First-principles data

Within DFT-r2SCAN, Ta5GeC4 (space group P-6m2, hexagonal) is found to have a magnetic moment of 0.0 μB per atom.

Within DFT-r2SCAN, LiBeH3 (space group R-3, rhombohedral) is found to have a density of 0.74 g/cm³, an energy above competing phases of 27 meV/atom and a cohesive energy of 2.73 eV/atom.

K2FeTcS4 (space group P4222, tetragonal) was studied in r²SCAN+rVV10, where its formation energy equals -0.9 eV per atom.

Within r²SCAN+rVV10, Tl3AgICl3 (space group R3m, rhombohedral) is found to have a volume of 29 Å³ per atom.

Within DFT-r2SCAN, LaCu4Al2 (space group I4/mmm, tetragonal) is found to have a volume of 16 Å³ per atom.

SrZrN2 (space group R-3m) was studied in DFT-r2SCAN, where its formation energy equals -1.6 eV per atom.

Within DFT-PBE, YHS (space group P63/mmc, hexagonal) is found to have a volume of 15 Å³ per atom.

Within the free ion's multiplets, YbAs2O4Cl (space group P21/c, monoclinic) is found to have a free f ion's effective moment at 300 K of 4.5 μB.

Within DFT-r2SCAN, ordered Sr0.5Ca1.5Si (space group I-42d, tetragonal) is found to have a volume of 32 Å³ per atom.

Ir5Cu3 (space group P-6m2, hexagonal) was studied in DFT-r2SCAN, where its volume equals 13 Å³ per atom.

Within DFT-r2SCAN, Hf3Ta2Si3N (space group P63/mcm, hexagonal) is found to have a density of 12.00 g/cm³, a cohesive energy of 7.06 eV/atom and a states at Fermi level of 0.49 per eV per atom.

Within PBE+U linear response, mean field, Ac2NiMnO6 (space group R-3, rhombohedral) (transition: Curie) is found to have a mean-field Curie temperature by linear response of 565 K.

CaFeO2 (space group P-4m2, tetragonal) was studied in r²SCAN+U+rVV10, where its volume equals 12 Å³ per atom. Measurements on CaFeO2 (P4/mmm) find a volume of 12.69 Å³/atom (diffraction).

TlSbSe2 (space group P-1, triclinic) was studied in DFT-HSE06, where its calculated least direct gap equals 1.43 eV and its calculated band gap with spin-orbit coupling equals 1.27 eV. Measurements on TlSbSe2 (monoclinic, P21) find a band gap of 0.82 eV (single crystal).

pyrite cobalt disulfide was studied in r²SCAN+rVV10, where its formation energy equals -0.5 eV per atom. In experiments on it, the formation enthalpy is -153.1 kJ/mol (cubic, 298 K).

Within r²SCAN+U, Li5Al3Mo2O10 (space group Pc, monoclinic) (remark: the magnetic order is undecided) is found to have a largest atomic moment of 1.69 μB and a magnetisation of 0.00 T.

Within r²SCAN+rVV10, CsInI2 (space group P4/mmm, tetragonal) is found to have a density of 5.06 g/cm³ and a cohesive energy of 2.70 eV/atom.

Within r²SCAN+U, ZnCoW2O8 (space group P2, monoclinic) is found to have a formation energy of -2.0 eV per atom.

Within DFT-r2SCAN, Cs2BiCl5 (space group C2/m, monoclinic) is found to have a volume of 36 Å³ per atom.

Within r²SCAN+U, FeCl2 (space group Cmc21) (remark: the magnetic order is undecided) is found to have a magnetic moment of 0.0 μB per atom. Experimentally, FeCl2 (R-3m) has a saturation moment per atom of 1.467 μB (single crystal, in a saturating field, 4.2 K, saturation magnetisation above the metamagnetic transition).

Within the learned potential PET-MAD, at its own relaxed structure and not DFT's, BaCaAuBi (space group P4/nmm) is found to have a volume by a learned potential of 31.69 Å³ per atom, a formation energy by a learned potential of -0.982 eV per atom and an energy above rivals by a learned potential of 43 meV per atom.

Mn2VO4 (space group P-1, triclinic) was studied in DFT-r2SCAN, where its formation energy equals -2.3 eV per atom.

Ba4Fe3HfO12 (space group Cm) was studied in DFT-HSE06, where its largest atomic moment equals 3.18 μB and its magnetisation equals 0.00 T.

Within diffusion Monte Carlo on cohesion (with LDA's fixed nodes, against r²SCAN+rVV10), antimony selenoiodide (SbSeI) (space group Pnma, orthorhombic) is found to have a correction by diffusion Monte Carlo to the cohesive energy of -0.16 eV per atom.

Mn2O3(OH) (space group P21/m, monoclinic) was studied in r²SCAN+U, where its calculated band gap equals 1.0 eV.

SrIBr (space group P-62m) was studied in r²SCAN+rVV10, where its density equals 4.93 g/cm³, its energy above competing phases equals 15 meV/atom and its cohesive energy equals 3.80 eV/atom.

Cs2Ag2La2BrCl9 (space group C2) (element: Ag) was studied in PET-MAD, harmonic (on a structure that the potential relaxed and DFT didn't), where its lowest optical phonon at Γ (negative if imaginary) by a learned potential equals 18 cm⁻¹, its highest phonon at Γ without the LO shift by a learned potential equals 250 cm⁻¹, its lowest phonon among the waves that double the cell (negative if imaginary) by a learned potential equals 13 cm⁻¹, its most imaginary phonon (negative, or 0 if there is none) by a learned potential equals 0 cm⁻¹, its top of the phonon spectrum by a learned potential equals 255 cm⁻¹ and its mean phonon frequency by a learned potential equals 113 cm⁻¹.

BaAuI3 (space group P4/nmm, tetragonal) was studied in DFT-HSE06, where its volume equals 48 Å³ per atom.

Within r²SCAN+U, strontium nickel molybdate (Sr2NiMoO6) (space group Fm-3m, cubic) is found to have a magnetic moment of 0.0 μB per atom.

Cs3NiO3 (space group P21/m, monoclinic) was studied in DFT-r2SCAN, where its magnetic moment equals 0.0 μB per atom.

Within DFT-PBE, Mg5Be2B12 (space group P2/m) is found to have a shear modulus of 101 GPa and a Young's modulus of 244 GPa.

KVMoF6 (space group Pmmm) (element: Mo) was studied in r²SCAN+U+V (U and V by linear response), where its largest moment of an atom by r2SCAN+U+V equals 2.30 μB.